Calculated properties

ordered MoS1.25Se0.75 in Pm; rVV10; volume 19.9 Å³/atom
Na5LiCl3Br3 in P1; DFT-PBEsol; formation energy -1.68 eV/atom
CaHg in Cmcm; DFT-PBEsol; density of states within about 0.2 eV of the Fermi level 0.862 states/eV per atom; mean Fermi velocity 3.971 10⁵ m/s
BiTeSe in C2/m; PET-OMAD-S (machine-learned potential); formation energy -0.23 eV/atom
CaCdC4N4S4 in C2; PET-OMAD-S (machine-learned potential) (remark: without LO-TO splitting); highest zone-center phonon 2029 cm-1
VNi2Zn in P4/mmm; r2SCAN-L; density of states within about 0.2 eV of the Fermi level 0.662 states/eV per atom; mean Fermi velocity 3.716 10⁵ m/s
SnGe2Te6 in C2/c; DFT-PBEsol; bulk modulus 17 GPa
Ta2VN3 in Amm2; SevenNet-0 (machine-learned potential) (remark: without LO-TO splitting); highest zone-center phonon 545 cm-1
ordered Pd4Te0.5S0.5 in P-4; mBEEF; formation energy -0.24 eV/atom
BaLaPd2Sb2 in P-3m1; WC; formation energy -1.04 eV/atom
Sr2Cu2CdO2Se2 in I4/mmm; MACE-MPA-0 (machine-learned potential) (remark: without LO-TO splitting); highest zone-center phonon 580 cm-1
LiNbPtZn in F-43m; DFT-PBEsol; lowest optical phonon at the zone centre (negative if imaginary) 178.4 cm⁻¹; birefringence (extraordinary less ordinary index) 0.000
LiCuS in P-6m2; DFT (LDA); volume 14.7 Å³/atom
VCdBr4 in C2/m; rVV10; formation energy -1.11 eV/atom
wurtzite beryllium telluride; DFT-HSE06 (remark: doubtful: it includes the strain energy of another functional's geometry); formation energy -0.49 eV/atom
TiNiSb in P4/nmm; DFT-HSE06; formation energy -0.52 eV/atom
Mo2Ru in I4/mmm, constrained to the Ta2Ru lattice; MS2; density of states within about 0.2 eV of the Fermi level 1.235 states/eV per atom; mean Fermi velocity 3.995 10⁵ m/s
CuAg2C3N3S3 in Cm; DFT-r2SCAN; mean electronic relative permittivity 3.741; long-wavelength refractive index (mean over directions) 1.934
ordered GaAs0.5Sb0.5 in Pmm2; DFT-PBEsol; shear modulus (Hill average) 35.42 GPa; Young's modulus (Hill average) 88.49 GPa; Poisson's ratio (Hill average) 0.249; Vickers hardness (empirical estimate) 5.348 GPa; longitudinal speed of sound in a polycrystal 4.405 km/s; transverse speed of sound in a polycrystal 2.546 km/s
HfPdCuSi2 in I-4m2; LAK; density of states within about 0.2 eV of the Fermi level 0.257 states/eV per atom
NaFePb2O6 in R3; DFT-HSE06; volume 13.3 Å³/atom
SrLaAg2Ga2 in P-3m1, ε = +2.4% along [11-20], all other strain components zero; DFT-HSE06 (remark: doubtful: it relaxed to a cell whose proportions differ from the given one's by over 8%); density of states within about 0.2 eV of the Fermi level 0.651 states/eV per atom; energy relative to the unstrained cell 3.956 meV/atom; uniaxial stress, positive in tension 2.127 GPa
cinnabar-type HgSe in P3221; r2SCAN+D3(BJ)-ATM; volume 26.8 Å³/atom [measured: HgSe (F-43m): volume 27.98 Å³/atom (diffraction)]
Zr2TiNbGe2 in P-4m2; DFT (LDA) (remark: doubtful: it includes the strain energy of another functional's geometry); energy of mixing from ZrTiGe and ZrNbGe in the P4/nmm structure -14.49 meV/atom
MoNi2 in Cmcm; DFT-PBEsol; lowest optical phonon at the zone centre (negative if imaginary) 99.51 cm⁻¹
alpha-Zr2N2S; PET-OMAD-S (machine-learned potential); shear modulus (Hill average) 85.12 GPa; Young's modulus (Hill average) 217.5 GPa; elastic constant C11 287.1 GPa; elastic constant C12 141.9 GPa; elastic constant C13 90.93 GPa; elastic constant C33 254.9 GPa
NiCu2 in P-3m1, +0.75% uniaxial strain along [11-20]; DFT-r2SCAN; volume 11.1 Å³/atom
MnCoP4 in P2/m; AM05; density of states within about 0.2 eV of the Fermi level 0.369 states/eV per atom; spin polarisation near the Fermi level -31.53 %; largest spin moment on one atom 0.501 μB
P4Te3 in R-3m; HSEsol; volume 21.7 Å³/atom
Ba3Sc2O6 in I4/mmm; SCAN+rVV10; hole mass (harmonic mean over directions) 1.415 m_e
ScAlN2 in R3m, -3% biaxial strain in the (11-20) plane; DFT-r2SCAN; lattice constant c 15.77 Å; density 3.450 g/cm³; mean distance to the nearest neighbour 1.913 Å; shortest distance from Sc to its first shell of neighbours 2.011 Å; longest distance from Sc to its first shell of neighbours 2.099 Å; strain normal to the (11-20) plane 2.597 %
V2Pd in P4/nmm; DFT-PBEsol; volume 13.5 Å³/atom